First-principles data

We ran rigid-ion Morse (force field) on triclinic SnSiGe2O8 (P-1) and found that its volume is 9.7 Å³ per atom. When tetragonal Ca2In3As3 (P4mm) (+1% [110] uniaxial strain, lateral dimensions fixed) is calculated with LDA, the density of states within about 0.2 eV of the Fermi level is 0.285 states/eV per atom. When Mg2GeHfO6 (R3) is calculated with mBJ, the calculated smallest direct gap is 6.111 eV. We ran r²SCAN on cubic RhAl2 (Fm-3m) and found that its lowest optical phonon at the zone centre (negative if imaginary) is 246.9 cm⁻¹. We ran PBE on orthorhombic Al3InP4 (Amm2) (uniaxial [100] strain of +2.25%) and found that its energy relative to the unstrained cell is 3.737 meV/atom and its uniaxial stress, positive in tension is 2.410 GPa. We ran PBE on cubic KMnH3 (Pm-3m) (ferromagnetic order) and found that its net magnetic moment is 0.81 μB per atom. We ran MACE-MPA-0 (machine-learned potential) on monoclinic Si3Sn (Cm) (constrained to the Ga3Sn lattice) and found that its lowest optical phonon at the zone centre (negative if imaginary) is 74.47 cm⁻¹. We ran PBE on trigonal CrTiNbN3 (P3m1) (ε_biax = -2% in the (0001) plane) (remark: doubtful) and found that its net magnetic moment is 0.37 μB per atom. When rhombohedral GeSb2SeTe3 (R3m) (ε_biax = +1.6% in the (0001) plane, all other strains zero) is calculated with rev-vdW-DF2, the energy relative to the unstrained cell is 4.531 meV/atom and the mean in-plane stress, positive in tension is 1.542 GPa. When trigonal CuAsO2 (P3m1) (under an applied pressure of 4 GPa) is calculated with PBE, the lattice constant a is 3.605 Å, the lattice constant c is 4.756 Å, the density is 5.287 g/cm³, the mean distance to the nearest neighbour is 1.919 Å and the shortest distance from Cu to another atom is 2.067 Å. When rhombohedral GeSi3 (R3m) (under an applied pressure of 4 GPa) is calculated with SCAN, the lowest optical phonon at the zone centre (negative if imaginary) is 79.29 cm⁻¹. When NiAgCu4Al2 (R3m) is calculated with PBEsol, the formation energy is -0.17 eV per atom. Measurements on CdSe (P63mc) find an electron mass of 0.13 m_e (wurtzite, 300 K). We ran WC on wurtzite cadmium selenide (P63mc) and found that its mean electron effective mass is 0.04 electron masses. We ran PBE on AlInGa2O6 (P-3m1) and found that its lowest optical phonon at the zone centre (negative if imaginary) is 94.32 cm⁻¹. We ran PBEsol on rhombohedral InScZnO4 (R3m) and found that its calculated band gap is 1.77 eV. Measurements on K2SeBr6 (K2PtCl6 type (J1_1), Fm-3m) at ambient pressure find a = 10.38 Å. We ran LDA on K2SeBr6 (Fm-3m) (at 2 GPa) and found that its lattice constant a is 9.864 Å, its density is 4.405 g/cm³ and its mean distance to the nearest neighbour is 2.737 Å. When TlSe-type thallium indium ditelluride is calculated with HSE06@PBE, the calculated smallest direct gap is 0.795 eV. We ran PET-OMAD-S (machine-learned potential) on orthorhombic Pt2Ge3 (Pnma) (uniaxial [001] strain of +0.8%) and found that its volume is 17.3 Å³ per atom. We ran PET-MAD-S 1.6 (machine-learned potential) on trigonal InAl5N5As (P3m1) (remark: doubtful: it includes the strain energy of another functional's geometry) and found that its formation energy is -1.02 eV per atom. When HfMo2Nb2N5 (I4mm) is calculated with PBEsol, the volume is 10.5 Å³ per atom. We ran GFN1-xTB (tight binding) on trigonal Ga3AlP3Sb (P3m1) (ε_biax = +3% in the (10-10) plane) and found that its volume is 24.3 Å³ per atom. When trigonal In2PSb (P3m1) (ε_biax = -3.6% in the (10-10) plane, all other strains zero) is calculated with PBEsol, the density of states within about 0.2 eV of the Fermi level is 0.042 states/eV per atom and the mean in-plane stress, positive in tension is -5.195 GPa. When a sheet of PbBi2Se4 (uniaxially strained in-plane by +2%, normal to a shortest lattice vector) is calculated with r²SCAN, the ionization potential is 6.20 eV. When tetragonal YSc2GaN4 (I4/mmm) is calculated with r2SCAN+D3(BJ), the elastic Debye temperature is 714.0 K. As measured, ZnO (P63mc) has a volume of 11.80 Å³/atom (diffraction). We ran rigid-ion Morse (force field) on ZnO (F-43m) and found that its volume is 11.7 Å³ per atom. When ZrHf3Si4 (Pmm2) (at 6 GPa) is calculated with MACE-MPA-0 (machine-learned potential), the volume is 17.0 Å³ per atom. As measured, BPO4 (I-4) has a volume of 10.38 Å³/atom (diffraction). When cristobalite-type BPO4 (I-4) is calculated with PET-OMat-S (machine-learned potential), the volume is 11.0 Å³ per atom. When BiAsSeTe2 (R3m) is calculated with PET-OMat-S+D3(BJ) (machine-learned potential), the lowest optical phonon at the zone centre (negative if imaginary) is 44.24 cm⁻¹. We ran r2SCAN+rVV10 on Cr2PBr2I (Pmm2) and found that its net magnetic moment is 1.00 μB per atom. When hexagonal Nb4VSe8 (P63/mmc) is calculated with PBEsol, the net magnetic moment is 0.13 μB per atom. We ran PBE on trigonal Co2Cu (P-3m1) and found that its density of states within about 0.2 eV of the Fermi level is 0.718 states/eV per atom, its mean Fermi velocity is 3.817 10⁵ m/s, its spin polarisation near the Fermi level is -53.61 % and its largest spin moment on one atom is 1.602 μB. We ran r2SCAN+D3(BJ) on orthorhombic bismuth sulfide (ε_biax = +1.2% in the (001) plane) and found that its longest distance from S to its first shell of neighbours is 3.047 Å and its strain normal to the (001) plane is -0.773 %.